First-principles data

Bi3Sb3Se4S2 (space group P3m1), at 1.5 gigapascals | r²SCAN+D3(BJ) | mean atomic volume: 26.9 Å³ per atom
CaFe2O4 (space group Cmcm), uniaxial strain ε = +2% along [001] | PBEsol | mean atomic volume: 10.3 Å³ per atom
Nb3AsP2 (space group Cm), Cm-type order, 50% pairs of dissimilar atoms | PET-MAD-S 1.6 (machine-learned potential) | mean atomic volume: 16.5 Å³ per atom
Ga7AlN8 (space group Cm) | r²SCAN | mean atomic volume: 11.3 Å³ per atom
B2 PtAl (space group Pm-3m) | PBEsol | mean atomic volume: 14.4 Å³ per atom
cubic CsO4Cl | PBE | mean atomic volume: 22.0 Å³ per atom [measured: volume = 21.01 Å³/atom (diffraction)]
MgTi2O4 (space group Fd-3m) | LDA | mean atomic volume: 10.5 Å³ per atom
GeSi5N8 (space group I-4) | r²SCAN | mean atomic volume: 9.8 Å³ per atom